Within optB88-vdW, indium sesquitelluride (In2Te3) [Imm2, No. 44] is found to have a mean atomic volume of 37 A^3/atom. When In2Te3 (F-43m) is measured, the volume is 35.18 Å³/atom (diffraction).